First-principles data

compound & space group & measured & functional & remark & result \\
\hline
MnMo2Cl6 & P42/mmc & - & r2SCAN+U & - & misfit strain for the best simple symmetry-preserving match to Ni(001) 0.8 % \\
LaMnRuO$_6$ & P312, No. 149 & - & r²SCAN & - & theoretical density 5.63 g/cm^3; energy of cohesion 5.61 eV/atom \\
manganese(II) oxide & P4$_2$/mnm, No. 136 & MnO (rocksalt with rhombohedral distortion below the Neel temperature, Fm-3m): ordered moment 4.892 μB (for Mn) & PBE+U & - & largest atomic magnetic moment 4.03 μ_B; magnetisation μ$_{0M}$ 0.00 T; energetic preference for ferromagnetism over the lowest-lying alternative ordering -105 meV per magnetic atom \\
lithium fluoride & R$\bar{3}$m, No. 166 & LiF (Fm-3m): cohesive energy 849 kJ/mol (enthalpy of atomization); LiF (cubic, Fm-3m): density 2.64 g/cm³ (298 K) & r²SCAN & - & theoretical density 2.70 g/cm^3; E$_{compound}$ − E$_{competing}$ phases 31 meV per atom; energy of cohesion 4.37 eV/atom \\
Cu2MnAl-type Mn$_2$CoAl & - & - & r²SCAN & - & E$_f$ -0.32 eV/atom \\
Pr$_2$CBr & P6$_3$/mmc, No. 194 & - & GGA-PBEsol & - & PBEsol work of adhesion W$_{ad}$ of the interface with Mg(0001) 1.22 J m⁻² \\
La$_3$Mn$_4$As$_3$O$_4$ & P4/mmm, No. 123 & - & r2SCAN+rVV10 & - & largest atomic magnetic moment 3.91 μ_B; magnetisation μ$_{0M}$ 0.00 T; energetic preference for ferromagnetism over the lowest-lying alternative ordering -381 meV per magnetic atom \\
zinc manganite & I4$_1$/amd, No. 141 & volume 10.80 Å³/atom (diffraction) & r²SCAN & - & volume per atom 10.8 Å^3/atom \\
AlOF & I4/mmm & - & r²SCAN & - & E$_f$ -3.53 eV/atom \\
Be$_4$Co$_3$S$_7$ & C2, No. 5 & - & r²SCAN & - & magnetic moment per atom 0.00 μ_B/atom \\
BaLuMgO$_2$(BO$_3$) & P4bm, No. 100 & - & HSE & - & calculated minimum vertical gap between the valence and conduction bands 5.53 eV \\
Mn$_2$AsP & Pmmn, No. 59 & - & r²SCAN & - & calculated E$_{gap}$ 0.00 eV \\
Ba$_2$AlF$_7$ & P4/nmm, No. 129 & - & HSE & - & calculated minimum vertical gap between the valence and conduction bands 7.70 eV \\
Mn4AsCl5 & I41/amd & - & r2SCAN+U & - & E$_f$ -1.24 eV/atom \\
Mn2BiP & P63/mmc & - & r²SCAN & - & theoretical density 7.58 g/cm^3; E$_{compound}$ − E$_{competing}$ phases 163 meV per atom; energy of cohesion 3.28 eV/atom; electronic DOS g(E$_F$) 0.60 per eV per atom \\
brownmillerite-type Sr$_2$Co$_2$O$_5$ & Ima2, No. 46 & ordered moment 3.12 μB (for Co, give or take 0.13, the larger of two, on the octahedral site, at 10 K, by neutron diffraction, on a powder) & r²SCAN & the magnetic order is undecided & largest atomic magnetic moment 2.67 μ_B; magnetisation μ$_{0M}$ 0.09 T; modulus of the electron spin polarization P(E$_F$) 58 %; energetic preference for ferromagnetism over the lowest-lying alternative ordering -71 meV per magnetic atom \\
Mn$_5$Ir$_2$PtTe$_2$ & P4/nmm, No. 129 & - & GGA-PBE & - & magnetic moment per atom 0.00 μ_B/atom \\
BaFe2P2 & I4/mmm & - & r²SCAN & - & largest atomic magnetic moment 2.55 μ_B; magnetisation μ$_{0M}$ 0.00 T; modulus of the electron spin polarization P(E$_F$) 0.0 %; energetic preference for ferromagnetism over the lowest-lying alternative ordering -205 meV per magnetic atom \\
cubic strontium manganite & - & - & r²SCAN & - & misfit strain for the best symmetry-preserving match to Ni(001) 8.2 %; smallest commensurate supercell area on Ni(001) with at most 2% strain 163 Å²; misfit strain for the best simple symmetry-preserving match to Ni(001) 8.2 %; misfit strain for the best simple lattice match to Ni(001) 8.2 % \\
half-Heusler MnNiAs & - & - & GGA-PBE & - & calculated E$_{gap}$ 0.00 eV \\
K$_2$MnTe$_2$ & Ibam, No. 72 & volume 36.25 Å³/atom (diffraction) & r²SCAN & - & volume per atom 36.4 Å^3/atom \\
BaFeON & P21 & - & r²SCAN & - & calculated E$_{gap}$ 1.59 eV \\
NaLiFe$_2$O$_4$ & I$\bar{4}$, No. 82 & - & r2SCAN+U & - & E$_f$ -1.83 eV/atom \\
MnFeCo$_2$ & Fm$\bar{3}$m, No. 225 & - & r²SCAN & - & misfit strain ε on the MgAl$_2$O$_4$(001) substrate (optimal simple match with symmetry preserved) 0.5 % \\